Calculated properties

formula; space group; case; theory; result; measured
Al3ScN4; Amm2; -; r²SCAN; volume per atom 11.4 A^3/atom; -
Nb3ZrO8; P-4m2; -; r²SCAN; "shear modulus μ 76 GPa; Young's modulus 201 GPa"; -
Re6Cu3NaTe3S8; R-3c; -; MPB, on r2SCAN with the gap of HSE06; minimum center-to-center spacing of two waveguides at a wavelength of 1310 nm 997 nm; -
zircon-type VScO4; I4_1/amd; -; r2SCAN+U; K0 165 GPa; bulk modulus = 178 GPa (zircon, 300 K, high-pressure powder XRD)
Y5BaP4; P-3m1; -; r2SCAN+rVV10; "largest atom-resolved magnetic moment 0.23 μ_B; saturation magnetisation μ_0M_s 0.00 T; absolute value of the spin polarization at EF 16 %; energy of the lowest non-ferromagnetic order relative to the ferromagnetic state 25 meV per magnetic atom"; -
rock-salt LiI; -; -; r2SCAN+D4; "density 4.15 g cm⁻³; decomposition energy (negative if stable) 13 meV atom⁻¹"; density = 4.06 g/cm³ (B1)
Sc4HfTiN6; C2; -; r²SCAN; "shear modulus μ 183 GPa; Young's modulus 436 GPa"; -
jacutingaite (Pt2HgSe3); -; (0001) surface plane; r2SCAN+rVV10; surface energy per unit area 0.46 J m⁻²; -
Bi4Au3Lu3; I-43d; temperature: 300, bands: hse06, carriers: holes, doping: 19; perturbation theory (r2SCAN); optical dielectric constant (AMSET input) 33.1; -
AlBN2; I-42d; temperature: 300, grain: 20; Boltzmann equation in r2SCAN; "orientation-averaged phonon thermal conductivity at 300 K from r²SCAN Boltzmann transport calculations 113.22 W m⁻¹ K⁻¹; worst-direction phonon thermal conductivity kph at 300 K (Boltzmann transport, r2SCAN) 99.39 W m⁻¹ K⁻¹; ratio of maximum to minimum directional lattice thermal conductivity at 300 K from the Boltzmann transport equation with the r2SCAN functional 1.21; mean relative phonon linewidth at 300 K (BTE, r2SCAN) 0.20 %; fractional contribution of intermode tunnelling to κph at T = 300 K from the phonon Boltzmann equation in r2SCAN 0.00 %; average lattice thermal conductivity at 300 K for a grain size of 20 nm (r2SCAN) 20.2 W m⁻¹ K⁻¹"; -
Pb6SnAs7; R-3; -; r²SCAN; volume per atom 25.9 A^3/atom; -
KNa5V2O2S6; P21/m; -; HSE; formation energy from the elements -1.48 eV/atom; -
WMn2ZnN4; I-42m; -; HSE; "largest atom-resolved magnetic moment 3.92 μ_B; saturation magnetisation μ_0M_s 0.00 T; energy of the lowest non-ferromagnetic order relative to the ferromagnetic state -198 meV per magnetic atom"; -
Cs3Sc(BO3)2; P21; -; r²SCAN; volume per atom 20.1 A^3/atom; -
AlBe2PSe2; Cmc2_1; -; HSE; formation energy from the elements -0.84 eV/atom; -
CdMg3Po4; P-43m; temperature: 300; Boltzmann equation in PET-MAD, on a structure that the potential relaxed and DFT didn't; "MLIP-BTE fraction of phonon thermal conductivity arising from intermode tunneling at 300 K 1.59 %; Γ_4ph/Γ_total of heat-carrying modes (300 K, BTE, ML potential) 19.9 %; phonon mean free path at 50% cumulative lattice thermal conductivity at 300 K (BTE, machine-learning potential) 267.5 nm; lattice thermal conductivity along the a axis at 300 K from the Boltzmann transport equation with a machine learning interatomic potential 6.32 W m⁻¹ K⁻¹; lattice thermal conductivity along the b axis at 300 K from the Boltzmann transport equation with a machine-learning potential 6.32 W m⁻¹ K⁻¹; c-axis lattice thermal conductivity at 300 K from the Boltzmann transport equation with a machine-learned potential 6.32 W m⁻¹ K⁻¹"; -